Simulation summary

Formula & Symmetry & System & lab value & Method & Remark & Result \\
\hline
NbMoCo4 & R-3m & - & - & DFT (PBEsol) & - & unit-cell edge length a 4.660 Å; c 22.92 Å \\
Hf2Zr3Sb3 & P6_3/mcm & - & - & DFT (r2SCAN) & - & unit-cell edge length a 8.455 Å; c 5.738 Å \\
Pb6SSe2Te3 & P1 & - & - & DFT (PBEsol) & - & unit-cell edge length a 4.414 Å; b lattice parameter 7.628 Å; c 11.67 Å \\
Sn4Ge11Si & P3m1 & - & - & DFT (r2SCAN) & - & unit-cell edge length a 4.148 Å; c 27.49 Å \\
Pb4Cd3SnSe8 & Pm & - & - & DFT (r2SCAN) & - & unit-cell edge length a 8.445 Å; b lattice parameter 4.211 Å; c 12.08 Å \\
HgZnSTe & P-4m2 & Al substitutional on Hg (Al_Hg), with 25% aluminum & - & DFT (r2SCAN) & - & unit-cell edge length a 4.249 Å; c 11.89 Å; average distance from the dopant site to its 4 nearest neighbors 2.451 Å; change in average atomic volume -0.836 % \\
Fe2Rh6B & Fm-3m & - & - & DFT (PBEsol) & - & unit-cell edge length a 7.731 Å \\
Y2GaSi2 & P4/mbm & - & - & DFT (r2SCAN) & - & unit-cell edge length a 6.963 Å; c 4.239 Å \\
SnSi4 & C2/m & Sb substitutional on Sn (Sb_Sn), sublattice concentration 1/6 & - & DFT (r2SCAN) & - & unit-cell edge length a 13.24 Å; b lattice parameter 4.005 Å; c 9.759 Å; average distance from the dopant site to its 4 nearest neighbors 2.609 Å; change in average atomic volume -0.284 % \\
LaIrAl6 & P4/mmm & Zr substituting for La, 1 in 4 & - & DFT (r2SCAN) & - & unit-cell edge length a 4.221 Å; c 8.529 Å; average distance from the dopant site to its 16 nearest neighbors 3.358 Å; change in average atomic volume -2.017 % \\
Na2AgTlCl6 & R3 & Cd substitutional on Tl (Cd_Tl), sublattice concentration 1/4 & - & DFT (r2SCAN) & - & unit-cell edge length a 6.864 Å; c 18.32 Å; average distance from the dopant site to its 6 nearest neighbors 2.644 Å; change in average atomic volume -1.082 % \\
CaMgAl & P-62m & Cd substitutional on Al (Cd_Al) (next to 6 Ca and 3 Mg), sublattice concentration 1/9 & - & DFT (r2SCAN) & doubtful: the k-mesh, or the interpolation on it, may be too coarse & unit-cell edge length a 7.763 Å; c 4.468 Å \\
Hf2AlGe4 & P-4m2 & Nb substituting for Hf, 1 in 8 & - & DFT (r2SCAN) & - & unit-cell edge length a 3.740 Å; c 9.228 Å; average distance from the dopant site to its 10 nearest neighbors 2.826 Å; change in average atomic volume -1.044 % \\
UFeC2 & P4/nmm & - & a = 3.524, c = 7.42 Å (tetragonal ScCoC2 type, powder XRD) & DFT (r2SCAN) & - & unit-cell edge length a 3.518 Å; c 7.028 Å \\
Cr3WMo2C6 & P3m1 & Mn substitutional on Cr (Mn_Cr) (site 2 of 3), with 16.7% manganese & - & DFT (r2SCAN) & - & unit-cell edge length a 2.826 Å; c 16.19 Å; average distance from the dopant site to its 6 nearest neighbors 2.039 Å; change in average atomic volume -0.291 % \\
HfRhPdSn & F-43m & - & - & DFT (r2SCAN) & - & unit-cell edge length a 6.508 Å \\